We ran LDA on AuCs (Pm3̄m) (under uniaxial strain of -2.25% in the [111] direction, other dimensions fixed) (remark: doubtful) and found that its mean electronic relative permittivity is 7.487 and its long-wavelength refractive index (mean over directions) is 2.736.

We ran r²SCAN on BaTe₃ (P4̄2₁m) (remark: doubtful) and found that its mean electronic relative permittivity is 10.41 and its long-wavelength refractive index (mean over directions) is 3.226.

We ran r²SCAN on Al₂Ga₃InN₆ (P4̄m2) and found that its mean electronic relative permittivity is 5.526.

We ran LDA on RbBr (Pm3̄m) and found that its mean electronic relative permittivity is 3.172, its long-wavelength refractive index (mean over directions) is 1.781 and its birefringence (extraordinary less ordinary index) is 0.000. Experiment gives RbBr (Fm-3m) a refractive index of 1.523 (long-wavelength limit, n infinity). Experiment gives RbBr (rock-salt, Fm-3m) an electronic permittivity of 2.33 (square of optical refractive index).

We ran GGA-PBEsol on thortveitite-type Mg2As2O7 (C2/m) and found that its mean electronic relative permittivity is 3.250 and its long-wavelength refractive index (mean over directions) is 1.803.

We ran r²SCAN on MgTe₃ (P4̄2₁m) (remark: doubtful) and found that its mean electronic relative permittivity is 12.21 and its long-wavelength refractive index (mean over directions) is 3.494.

When Zn₃MgO₄ (P3m1) (under uniaxial strain of +1.5% in the [0001] direction) is calculated with GGA-PBEsol (remark: doubtful), the mean electronic relative permittivity is 4.521.

When Pt₂Ti₂GeSi (P4̄m2) (under biaxial strain of +1.5% in the (001) plane) is calculated with GGA-PBEsol (remark: doubtful), the mean electronic relative permittivity is 18.84 and the long-wavelength refractive index (mean over directions) is 4.341.

We ran GGA-PBE on InAl3As4 (P-43m) (+2.25% uniaxial strain along [001]) (remark: doubtful) and found that its mean electronic relative permittivity is 10.99 and its long-wavelength refractive index (mean over directions) is 3.315.

We ran GGA-PBEsol on Cu₃AgO₂ (R3̄m) (remark: doubtful) and found that its mean electronic relative permittivity is 9.499 and its long-wavelength refractive index (mean over directions) is 3.082.

When hexagonal K₂CO₃ (under uniaxial strain of +3% in the [0001] direction) is calculated with GGA-PBEsol, the mean electronic relative permittivity is 2.258, the long-wavelength refractive index (mean over directions) is 1.503 and the birefringence (extraordinary less ordinary index) is -0.140. Experiment gives unstrained K2CO3 (monoclinic) a refractive index of 1.531 (at 589 nm, single index listed).

We ran GGA-PBE on Cu₃TeS₃Cl (R3m) (under biaxial strain of +0.5% in the (112̄0) plane) (remark: doubtful) and found that its mean electronic relative permittivity is 10.24 and its long-wavelength refractive index (mean over directions) is 3.199.

We ran GGA-PBE on ZrCe₂O₆ (P3̄m1) (under biaxial strain of +0.8% in the (0001) plane) and found that its mean electronic relative permittivity is 7.393 and its long-wavelength refractive index (mean over directions) is 2.719.

When InAl2PAs2 (Imm2) (+1.2% biaxial strain in the (010) plane) is calculated with GGA-PBE (remark: doubtful), the mean electronic relative permittivity is 10.46 and the long-wavelength refractive index (mean over directions) is 3.234.

We ran GGA-PBE on PbHfO₄ (P4̄m2) (cell parameters taken from HfZrO₄) (remark: doubtful) and found that its mean electronic relative permittivity is 6.753.

We ran GGA-PBEsol on zincblende GeC (F4̄3m) (under biaxial strain of +2% in the (001) plane) and found that its mean electronic relative permittivity is 8.166, its long-wavelength refractive index (mean over directions) is 2.857 and its birefringence (extraordinary less ordinary index) is -0.052.

We ran GGA-PBEsol on ZrSiC₂ (R3m) (under uniaxial strain of +2.25% in the [0001] direction) (remark: doubtful) and found that its mean electronic relative permittivity is 15.23 and its long-wavelength refractive index (mean over directions) is 3.903.

We ran GGA-PBEsol on InGa3P4 (R3m) (remark: doubtful) and found that its mean electronic relative permittivity is 11.01 and its long-wavelength refractive index (mean over directions) is 3.318.

When CsCaI2Br (Pmmm) (-1% biaxial strain in the (001) plane) is calculated with GGA-PBEsol, the mean electronic relative permittivity is 3.568.

When willemite-II Si₃N₄ (I4̄3d) (under 2 GPa pressure) is calculated with LDA, the mean electronic relative permittivity is 4.679. Experiment gives Si3N4 (P63/m) at ambient pressure an electronic permittivity of 4.

We ran GGA-PBEsol on B1 AlN and found that its mean electronic relative permittivity is 5.154, its long-wavelength refractive index (mean over directions) is 2.270 and its birefringence (extraordinary less ordinary index) is 0.000. Experimentally, AlN (P63mc) has an electronic permittivity of 4.6. Experimentally, AlN (phase not stated) has a refractive index of 2.2 (visible light).

We ran GGA-PBE on SnSiO₄ (P2) and found that its mean electronic relative permittivity is 2.983 and its long-wavelength refractive index (mean over directions) is 1.727.

When defect chalcopyrite CdGa2Te4 (I-4) is calculated with GGA-PBE (remark: doubtful), the mean electronic relative permittivity is 10.04 and the long-wavelength refractive index (mean over directions) is 3.168. As measured, it has a refractive index of 3 (spectroscopic ellipsometry).

We ran GGA-PBE on Cs₃BrI₂ (I4/mmm) (under biaxial strain of -2.25% in the (001) plane) and found that its mean electronic relative permittivity is 2.839.

We ran GGA-PBE on AlInN₂ (P3m1) (remark: doubtful) and found that its mean electronic relative permittivity is 6.471 and its long-wavelength refractive index (mean over directions) is 2.544.

We ran GGA-PBEsol on MgCuNaTe₂ (P4̄m2) (remark: doubtful) and found that its mean electronic relative permittivity is 7.336 and its long-wavelength refractive index (mean over directions) is 2.708.

We ran GGA-PBEsol on GeSiO4 (Cmmm) and found that its mean electronic relative permittivity is 3.994 and its long-wavelength refractive index (mean over directions) is 1.999.

When Al₄Te₂SeS (Pm) is calculated with PBE+D3(BJ) (remark: doubtful), the mean electronic relative permittivity is 7.552 and the long-wavelength refractive index (mean over directions) is 2.748.

We ran GGA-PBE on zinc-blende CdS (F-43m) (remark: doubtful) and found that its mean electronic relative permittivity is 6.254 and its long-wavelength refractive index (mean over directions) is 2.501. As measured, it has an electronic permittivity of 5.27 (zincblende) and a refractive index of 2.5 (hawleyite, at 589 nm).

When KO₃Br (R3m) is calculated with PBE+D3(BJ), the mean electronic relative permittivity is 3.005, the long-wavelength refractive index (mean over directions) is 1.733 and the birefringence (extraordinary less ordinary index) is -0.143. In the lab, it shows a refractive index of 1.54 (rhombohedral, single crystal, at 589 nm, along c).

When GaScN₂ (P3m1) is calculated with GGA-PBEsol, the mean electronic relative permittivity is 6.695.

When Sr₄As₂O (I4/mmm) (under uniaxial strain of +3% in the [110] direction) is calculated with GGA-PBEsol (remark: doubtful), the mean electronic relative permittivity is 8.650.